First-principles data

Experimentally, SrSnO3 (perovskite, Pnma) has a density of 6.434 g/cm³ (from unit-cell volume). Calculations on cubic SrSnO3 (space group Pm-3m) with DFT (PBE) yield a lattice parameter a of 4.112 angstrom, a theoretical density of 6.074 g cm⁻³ and an average nearest-neighbor distance ⟨d_NN⟩ of 2.226 angstrom.

Calculations on Na2PF (space group P3) (-0.75% uniaxial strain along [0001]) with DFT (PBEsol) yield a lattice parameter a of 6.566 angstrom, a c of 5.978 angstrom, a theoretical density of 2.142 g cm⁻³, an average nearest-neighbor distance ⟨d_NN⟩ of 2.184 angstrom, a shortest P–neighbor distance in the first coordination shell of 1.899 angstrom and a longest P–X distance (X = first-shell neighbor) of 2.077 angstrom.

Calculations on Pt3Zn3Sn2 (space group Pm) (-0.8% uniaxial strain along [010]) with DFT (PBE) yield a lattice parameter a of 5.629 angstrom, a b lattice parameter of 3.987 angstrom, a c of 7.176 angstrom, a theoretical density of 11.16 g cm⁻³, an average nearest-neighbor distance ⟨d_NN⟩ of 2.593 angstrom and a shortest Sn–neighbor distance in the first coordination shell of 2.624 angstrom.

Calculations on ordered Sc0.25In0.75N (space group P3m1) (+0.8% biaxial strain in the (0001) plane) with DFT (PBEsol) yield a lattice parameter a of 3.557 angstrom, a c of 11.08 angstrom, a theoretical density of 6.091 g cm⁻³, an average nearest-neighbor distance ⟨d_NN⟩ of 2.133 angstrom, a shortest N–neighbor distance in the first coordination shell of 2.083 angstrom and a longest N–X distance (X = first-shell neighbor) of 2.174 angstrom.

With DFT (PBE), we obtain for HfMoN2 (space group P-6m2) a lattice parameter a of 3.637 angstrom, a c of 4.437 angstrom, a theoretical density of 9.882 g cm⁻³ and an average nearest-neighbor distance ⟨d_NN⟩ of 2.100 angstrom.

Calculations on In3Ga2AlP6 (space group Cm) (+1.5% biaxial strain in the (001) plane) with DFT (LDA) yield a lattice parameter a of 20.99 angstrom, a b lattice parameter of 4.030 angstrom, a c of 6.830 angstrom, a theoretical density of 4.271 g cm⁻³, an average nearest-neighbor distance ⟨d_NN⟩ of 2.398 angstrom and a shortest Al–neighbor distance in the first coordination shell of 2.369 angstrom.

Experiment gives Be4TeO7 (F-43m) at ambient pressure a = 7.577 Å (diffraction). Experiment gives Be4TeO7 (cubic, F-43m) at ambient pressure a density of 4.2 g/cm³ (powder, measured density). With DFT (PBEsol), we obtain for Be4TeO7 (space group F-43m) (at 12 GPa) a lattice parameter a of 7.465 angstrom, a theoretical density of 4.401 g cm⁻³, an average nearest-neighbor distance ⟨d_NN⟩ of 1.624 angstrom, a shortest Te–neighbor distance in the first coordination shell of 1.903 angstrom, a longest Te–X distance (X = first-shell neighbor) of 1.903 angstrom and a relative volume change of -5.412 %.

As measured, CaSnO3 (R-3) at ambient pressure has a = 5.487, c = 15.287 Å (diffraction). As measured, CaSnO3 (perovskite type, Pnma) at ambient pressure has a density of 5.572 g/cm³ (X-ray cell volume). With DFT (PBEsol), we obtain for CaSnO3 (space group R-3) (at 12 GPa) a lattice parameter a of 5.416 angstrom, a c of 14.59 angstrom, a theoretical density of 5.559 g cm⁻³, an average nearest-neighbor distance ⟨d_NN⟩ of 2.061 angstrom, a shortest O–neighbor distance in the first coordination shell of 2.023 angstrom and a longest O–X distance (X = first-shell neighbor) of 2.358 angstrom.

With DFT (PBE), we obtain for VSi (space group Amm2) (+1% uniaxial strain along [001]) a lattice parameter a of 3.886 angstrom, a b lattice parameter of 2.968 angstrom, a c of 4.596 angstrom, a theoretical density of 4.952 g cm⁻³, an average nearest-neighbor distance ⟨d_NN⟩ of 2.533 angstrom and a shortest Si–neighbor distance in the first coordination shell of 2.533 angstrom.

Calculations on NbMoS4 (space group P-6m2) (-1% uniaxial strain along [1-100]) with PBE+D3(BJ) yield a lattice parameter a of 3.201 angstrom, a c of 11.96 angstrom, a theoretical density of 4.928 g cm⁻³, an average nearest-neighbor distance ⟨d_NN⟩ of 2.424 angstrom, a shortest S–neighbor distance in the first coordination shell of 2.405 angstrom and a longest S–X distance (X = first-shell neighbor) of 2.449 angstrom.

Calculations on ordered In0.5Al0.5P (space group P-4m2) (+1% uniaxial strain along [001]) with DFT (PBEsol) yield a lattice parameter a of 3.994 angstrom, a c of 5.721 angstrom, a theoretical density of 3.706 g cm⁻³, an average nearest-neighbor distance ⟨d_NN⟩ of 2.423 angstrom, a shortest Al–neighbor distance in the first coordination shell of 2.387 angstrom and a longest Al–X distance (X = first-shell neighbor) of 2.387 angstrom.

With DFT (r2SCAN), we obtain for Ni2CuSn (space group F-43m) (at 3 GPa) a lattice parameter a of 5.898 angstrom, a theoretical density of 9.698 g cm⁻³, an average nearest-neighbor distance ⟨d_NN⟩ of 2.554 angstrom, a shortest Ni–neighbor distance in the first coordination shell of 2.554 angstrom, a longest Ni–X distance (X = first-shell neighbor) of 2.554 angstrom and a relative volume change of -1.728 %.

With DFT (PBE), we obtain for In2GaAsSb2 (space group Imm2) (+0.75% uniaxial strain along [010]) a lattice parameter a of 4.482 angstrom, a b lattice parameter of 13.60 angstrom, a c of 6.308 angstrom, a theoretical density of 5.338 g cm⁻³, an average nearest-neighbor distance ⟨d_NN⟩ of 2.661 angstrom and a shortest Sb–neighbor distance in the first coordination shell of 2.694 angstrom.

Calculations on BaSrTi2O6 (space group Fm-3m) with DFT (LDA) yield a lattice parameter a of 7.818 angstrom, a theoretical density of 5.791 g cm⁻³ and an average nearest-neighbor distance ⟨d_NN⟩ of 2.116 angstrom.

Calculations on RuCoNi2Si8 (space group P4mm) (-1% biaxial strain in the (001) plane) with DFT (PBE) yield a lattice parameter a of 3.797 angstrom, a c of 11.26 angstrom, a theoretical density of 5.137 g cm⁻³, an average nearest-neighbor distance ⟨d_NN⟩ of 2.333 angstrom, a shortest Si–neighbor distance in the first coordination shell of 2.290 angstrom and a longest Si–X distance (X = first-shell neighbor) of 3.095 angstrom.

With DFT (PBE), we obtain for B2NP (space group R3m) (Pm order with 50% unlike pairs) a lattice parameter a of 2.927 angstrom, a c of 14.30 angstrom, a theoretical density of 3.118 g cm⁻³ and an average nearest-neighbor distance ⟨d_NN⟩ of 1.694 angstrom.

With rVV10, we obtain for GaGe2SbTe5 (space group P3m1) (-1.5% biaxial strain in the (0001) plane) a lattice parameter a of 4.212 angstrom, a c of 17.34 angstrom, a theoretical density of 6.077 g cm⁻³, an average nearest-neighbor distance ⟨d_NN⟩ of 2.947 angstrom, a shortest Ge–neighbor distance in the first coordination shell of 2.936 angstrom and a longest Ge–X distance (X = first-shell neighbor) of 3.095 angstrom.

Experimentally, RbSbF6 (R-3) has a = 7.67 Å (single crystal, single-crystal X-ray diffraction). With DFT (PBEsol), we obtain for RbSbF6 (space group R-3) a lattice parameter a of 7.683 angstrom, a c of 7.741 angstrom, a theoretical density of 4.043 g cm⁻³, an average nearest-neighbor distance ⟨d_NN⟩ of 2.041 angstrom, a shortest Sb–neighbor distance in the first coordination shell of 1.909 angstrom and a longest Sb–X distance (X = first-shell neighbor) of 1.909 angstrom.

When GeO2 (rutile, P42/mnm) is measured, the density is 6.286 g/cm³ (293 K, X-ray). With DFT (PBEsol), we obtain for GeO2 (space group Pa-3) a lattice parameter a of 4.711 angstrom, a theoretical density of 6.648 g cm⁻³, an average nearest-neighbor distance ⟨d_NN⟩ of 1.925 angstrom, a shortest Ge–neighbor distance in the first coordination shell of 1.925 angstrom and a longest Ge–X distance (X = first-shell neighbor) of 1.925 angstrom.

Calculations on CoNi3Cu8 (space group Pm-3m) with DFT (PBE) yield a lattice parameter a of 5.504 angstrom, a theoretical density of 7.402 g cm⁻³, an average nearest-neighbor distance ⟨d_NN⟩ of 2.381 angstrom, a shortest Co–neighbor distance in the first coordination shell of 2.392 angstrom and a longest Co–X distance (X = first-shell neighbor) of 2.392 angstrom.

Calculations on Ba3Ti3O8 (space group C2/m) with DFT (PBE) yield a lattice parameter a of 10.09 angstrom, a b lattice parameter of 5.682 angstrom, a c of 7.030 angstrom, a theoretical density of 5.636 g cm⁻³, an average nearest-neighbor distance ⟨d_NN⟩ of 2.153 angstrom and a lattice angle β of the conventional cell of 91.85 °.

Experimentally, unstrained ZnSnO3 (R3c) has a = 5.262, c = 14.003 Å (powder). Calculations on ZnSnO3 (space group R3c) (+1.5% uniaxial strain along [0001]) with DFT (PBE) yield a lattice parameter a of 5.330 angstrom, a c of 14.44 angstrom, a theoretical density of 6.510 g cm⁻³, an average nearest-neighbor distance ⟨d_NN⟩ of 2.035 angstrom, a shortest Zn–neighbor distance in the first coordination shell of 2.025 angstrom and a longest Zn–X distance (X = first-shell neighbor) of 2.025 angstrom.

Calculations on AlB3N4 (space group Imm2) (at 1.5 GPa) with PBE+D3(BJ) yield a lattice parameter a of 2.633 angstrom, a b lattice parameter of 12.72 angstrom, a c of 4.699 angstrom, a theoretical density of 2.437 g cm⁻³, an average nearest-neighbor distance ⟨d_NN⟩ of 1.497 angstrom and a shortest N–neighbor distance in the first coordination shell of 1.364 angstrom.

With PBE+U, we obtain for TiCr2O6 (space group P42/mnm) a lattice parameter a of 4.548 angstrom and a c of 8.913 angstrom.

With PBE+U, we obtain for Sr3MnVO6 (space group R-3c) a lattice parameter a of 9.805 angstrom and a c of 11.09 angstrom.

Calculations on Sn3As4 (space group P63/m) with DFT (PBE) yield a lattice parameter a of 11.21 angstrom, a c of 4.332 angstrom, a theoretical density of 4.618 g cm⁻³, an average nearest-neighbor distance ⟨d_NN⟩ of 2.677 angstrom and a shortest distance between tin and a neighbouring atom of 2.661 angstrom.

Calculations on C15 ZrMn2 with DFT (PBEsol) yield a lattice parameter a of 6.927 angstrom, a theoretical density of 8.038 g cm⁻³ and an average nearest-neighbor distance ⟨d_NN⟩ of 2.590 angstrom.

With DFT (PBE), we obtain for Li2MgMn3O8 (space group R-3m) a lattice parameter a of 5.775 angstrom, a c of 14.66 angstrom, a theoretical density of 3.894 g cm⁻³, an average nearest-neighbor distance ⟨d_NN⟩ of 1.930 angstrom, a shortest Mg–neighbor distance in the first coordination shell of 2.064 angstrom and a longest Mg–X distance (X = first-shell neighbor) of 2.064 angstrom.

Calculations on TaCrP8 (space group C2) with DFT (PBEsol) yield a lattice parameter a of 5.266 angstrom, a b lattice parameter of 11.01 angstrom, a c of 5.806 angstrom, a theoretical density of 5.068 g cm⁻³, an average nearest-neighbor distance ⟨d_NN⟩ of 2.232 angstrom and a lattice angle β of the conventional cell of 110.7 °.

When Cu3TaTe4 (P-43m) is measured, a = 5.928 Å (powder, X-ray diffraction). Calculations on sulvanite-type Cu3TaTe4 with DFT (PBEsol) yield a lattice parameter a of 5.863 angstrom, a theoretical density of 7.268 g cm⁻³ and an average nearest-neighbor distance ⟨d_NN⟩ of 2.587 angstrom.

With DFT (r2SCAN), we obtain for Ti3IrSi4 (space group Pm) (-1% biaxial strain in the (001) plane) a lattice parameter a of 4.865 angstrom, a b lattice parameter of 3.722 angstrom, a c of 6.302 angstrom, a theoretical density of 6.524 g cm⁻³, an average nearest-neighbor distance ⟨d_NN⟩ of 2.457 angstrom and a shortest Ir–neighbor distance in the first coordination shell of 2.460 angstrom.

Calculations on In3O4Cl (space group P4/mmm) with DFT (PBEsol) yield a lattice parameter a of 3.837 angstrom, a c of 8.354 angstrom, a theoretical density of 5.994 g cm⁻³ and an average nearest-neighbor distance ⟨d_NN⟩ of 2.278 angstrom.